Calculations on a free-standing 2D crystal of SSeZr (-0.8% biaxial strain in its plane) with WC+SOC yield a hole mass (harmonic mean over directions) of 0.175 m_e.

With SCAN, we obtain for Ti2PtZn (P4/mmm) (remark: doubtful: it includes the strain energy of another functional's geometry) a formation energy of -0.70 eV/atom.

Calculations on Ge$_{7}$Si$_{3}$ (R3m, no. 160) with DFT-PBE yield a hole mass (harmonic mean over directions) of 0.078 m_e.

Calculations on FeB-type titanium monosilicide (Pnma, no. 62) (-1.2% uniaxial strain along [100]) with DFT (LDA) yield a longest distance from Ti to its first shell of neighbours of 2.709 Å and a mean transverse strain of 0.325 %.

With DFT-PBE, we obtain for lithium monosilicide (Immm, no. 71) a volume of 19.7 Å³/atom. Experimentally, LiSi (I41/a) has a volume of 15.70 Å³/atom (293 K, diffraction).

Calculations on FeO$_{6}$SbSr$_{3}$ (R$\bar{3}$c, no. 167) with PBE+U yield a lattice constant a of 10.07 Å and a lattice constant c of 11.44 Å.

Calculations on Fe$_{4}$PSb (P4mm, no. 99) (on the lattice of Fe4AsP) with revPBE yield a net magnetic moment of 0.00 μB/atom.

Calculations on Ga$_{3}$O$_{6}$Sc (R3, no. 146) with GFN1-xTB (tight binding) yield an elastic constant C44 of 34.32 GPa, a Poisson's ratio (Hill average) of 0.344, a longitudinal speed of sound in a polycrystal of 5.675 km/s, a transverse speed of sound in a polycrystal of 2.768 km/s and an elastic Debye temperature of 428.6 K.

With r2SCAN+D3(BJ), we obtain for Se$_{4}$SnZr (C2/m, no. 12) (+2% uniaxial strain along [001]) a volume of 26.3 Å³/atom.

Calculations on Cd$_{4}$HgSe$_{5}$ (R3m, no. 160) with DFT-PBEsol yield a volume of 28.4 Å³/atom.

Calculations on mullite-type Al$_{4}$Bi$_{2}$O$_{9}$ (-2.25% biaxial strain in the (001) plane, other dimensions held) with LAK yield a calculated smallest direct gap of 3.155 eV.

Calculations on SnSSe (P3m1) with PBE+D3(BJ) yield a shear modulus (Hill average) of 21.56 GPa, a Young's modulus (Hill average) of 53.40 GPa, an elastic constant C11 of 112.6 GPa, an elastic constant C12 of 30.67 GPa and an elastic constant C13 of 13.64 GPa.